Task: estimate the r²SCAN result for the indium manganese cadmium fluoride In2MnCdF6 (space group Fm-3m) (remark: not the ground state).
Answer: theoretical density 5.276 g/cm3, ⟨d_NN⟩ 2.299 Å, unit-cell parameter a 8.632 Å and mean Cd-site bond distance (CN = 6) 2.222 Å

Task: estimate the r²SCAN result for η-AuSn4 (space group Ccce) (+1.5% uniaxial strain along [100]).
Answer: frequency of the lowest Γ-point optical mode (negative values denote imaginary frequencies) 30.26 cm-1

Task: estimate the SevenNet-0 (machine-learned potential) result for pyrite-type MgO2 (-4.5% biaxial strain in the (001) plane, other dimensions held).
Answer: strain energy 36.09 meV atom⁻¹ and average in-plane normal stress (+ tensile, − compressive) -14.73 GPa

Q: What does HSE give for NaHF2 (space group R-3m)?
A: The calculated band gap is 9.2 eV.

Q: What does r²SCAN+D3(BJ) give for Mg2Zn3SSe4 (space group R3m) (+1.6% biaxial strain in the (10-10) plane, other dimensions held)?
A: The strain energy is 5.219 meV atom⁻¹ and the average in-plane normal stress (+ tensile, − compressive) is 2.189 GPa.

Q: What does r²SCAN give for the strontium molybdenum oxide SrMo2O4 (space group I4_1/amd)?
A: The direction-averaged hole mass m_h (harmonic mean) is 1.164 mₑ and the largest local spin magnetic moment μ_spin is 1.743 μB.

Task: estimate the rev-vdW-DF2 result for MgNi2Zn3 intermetallic (space group P6/mmm).
Answer: electronic density of states near the Fermi level (within about 0.2 eV) 0.431 states/eV per atom

Task: estimate the MVS result for BaSrCd2O2S2 (space group P3m1).
Answer: direction-averaged hole mass m_h (harmonic mean) 1.471 mₑ

Task: estimate the r²SCAN+D3(BJ) result for YTeBr (space group Pmmn) (+2% biaxial strain in the (001) plane, other dimensions held) (remark: without LO-TO splitting).
Answer: highest optical phonon frequency at Γ 192 cm-1

Q: What does optB86b-vdW give for the niobium cobalt boride NbCo2B2 (space group Fmmm)?
A: The V/N is 10 Å3/atom.

Q: What does optB86b-vdW give for PdZn7 intermetallic (space group Fm-3m)?
A: The electronic density of states near the Fermi level (within about 0.2 eV) is 0.265 states/eV per atom.

Task: estimate the r²SCAN result for Cu4Zr2Se3S3 (space group Cm) (-1.5% biaxial strain in the (001) plane).
Answer: frequency of the lowest Γ-point optical mode (negative values denote imaginary frequencies) 20.96 cm-1

Q: What does GGA-PBEsol give for the aluminum oxide Al2O3 (space group R3m)?
A: The V/N is 9 Å3/atom.
As measured, Al2O3 (R-3c) has a volume of 8.49 Å³/atom (diffraction).

Task: estimate the GGA-PBEsol result for CdZn3S2Te2 (space group Pm).
Answer: V/N 25 Å3/atom

Task: estimate the TASK result for the silver selenide Ag2Se (space group Cmcm).
Answer: calculated minimum vertical band gap 1.275 eV
Experimentally, Ag2Se (P212121) has a band gap of 0.07 eV (approximate).

Q: What does rVV10 give for La3Rh2In3 intermetallic (space group P-62m) (on the lattice of Sc3Rh2In3)?
A: The electronic density of states near the Fermi level (within about 0.2 eV) is 0.730 states/eV per atom.

Q: What does TPSS give for TaTi2W3 (space group P4/mmm)?
A: The ΔH_f is 0.0 eV per atom.

Q: What does PET-OMAD-S (machine-learned potential) give for WNi4 (space group I4/m) (-2.4% uniaxial strain along [110])?
A: The V/N is 11 Å3/atom.
Experiment gives unstrained WNi4 (I4/m) a volume of 11.67 Å³/atom (diffraction).

Task: estimate the r²SCAN result for WMoSiGe3 (space group Cm) (-0.5% uniaxial strain along [100]).
Answer: V/N 15 Å3/atom

Q: What does rMS-RPBEl give for the tin germanide SnGe7 (space group P-4m2)?
A: The calculated band gap is 0.0 eV.
Measurements on SnGe7 (alloy, Fd-3m) find a band gap of 0.49 eV (film, 4 K, photoluminescence peak).

Q: What does r²SCAN+D3(BJ) give for CrSiTe3 (space group R-3) (+2.4% uniaxial strain along [1-100])?
A: The unit-cell parameter a is 6.911 Å, the c-axis length is 20.63 Å, the theoretical density is 5.486 g/cm3, the ⟨d_NN⟩ is 2.525 Å, the minimum first-shell coordination distance d_min of Si is 2.269 Å and the longest Si–X distance (X = first-shell neighbor) is 2.531 Å.
Measurements on unstrained CrSiTe3 (hexagonal, R-3) find a = 6.747 Å and a density of 5.621 g/cm³ (calculated from X-ray cell).

Q: What does r²SCAN give for Li2BiIO6 (space group Fm-3m) (remark: doubtful: two programs disagree under PBEsol)?
A: The direction-averaged hole mass m_h (harmonic mean) is 0.546 mₑ.

Q: What does GGA-PBEsol give for W2Ru3Al3 intermetallic (space group Amm2)?
A: The Debye temperature Θ_D from the average sound velocity is 402.4 K.

Q: What does r²SCAN give for In2Al2P3As (space group Amm2)?
A: The ΔH_f is -0.5 eV per atom.